DFT results

Calculations on the (010) facet of ZrPtGe2 (zirconium platinum germanide) (space group Pmn21) (12.4 Å thick) with PBE yield an average DOS within approximately ±0.2 eV of the Fermi level of 0.425 states/eV per atom.
With MACE-MPA-0 (machine-learned potential), we obtain for V_Ag^{×} (next to 8 Ag, 2 Al and 2 Cu) in intermetallic Ag7Cu6Al (space group Pm) (28-atom supercell, elemental reference states) a formation energy E_f of 0.62 eV.
With HSEsol, we obtain for rhombohedral MoSe2 a calculated largest energy gap near the Fermi level of 1.330 eV and a calculated gap between the highest occupied and lowest unoccupied levels of 1.330 eV. In the lab, MoSe2 (R3m) shows an optical gap of 1.54 eV (nanostructure, 1 layer, photoluminescence).
With PBE, we obtain for LiAg3 (space group Imm2) an average distance between Ag and its 12 nearest neighbours of 2.900 angstrom.